{"formula": "Ba2ZnWO6", "sg": "Fm-3m", "xc": "BEEF-vdW", "lattice parameter a [Å]": 8.229, "experiment": "a = 8.122 Å (experimental value quoted from Iwakura et al.)"}